Computed values

With SevenNet-0 (machine-learned potential), we obtain for In2Al2NAs3 (Pm) an average volume per atom of 21.6 Å^3/atom.
Calculations on ZrCl4 (P2/c) (at 6 GPa) with r2SCAN+D3(BJ) yield an average volume per atom of 22.2 Å^3/atom. Measurements on ZrCl4 (P2/c) at ambient pressure find a volume of 27.82 Å³/atom (diffraction).